Simulation summary

crystal & symmetry & case & theory & cell volume per atom [A^3/atom] & expt. \\
\hline
rhombohedral PbSSeSn & R$\bar{3}$m & biaxially strained by -3% in the (0001) plane & HSE06 & 26 & - \\
CuAg2C3N3S3 & Cm & - & SevenNet-0 (machine-learned potential) & 21 & - \\
hexagonal CaAuP (calcium gold phosphide) & P6$_{3}$/mmc & - & r²SCAN & 21 & volume 20.47 Å³/atom (diffraction) \\
tetragonal intermetallic ZrTiAg$_{2}$In$_{2}$ & P$\bar{4}$m2 & - & WC & 21 & - \\
HfTe2 & R-3m & - & optB88-vdW & 32 & - \\
rhombohedral GaIn$_{3}$S$_{3}$Se$_{3}$ & R3 & biaxially strained by -3% in the (0001) plane & HSE12 & 22 & - \\
B2 barium telluride & - & - & HSE06 & 38 & BaTe (Fm-3m): volume 42.62 Å³/atom (diffraction) \\
hexagonal intermetallic AuAg$_{5}$ & P$\bar{6}$2m & - & AM05 & 17 & - \\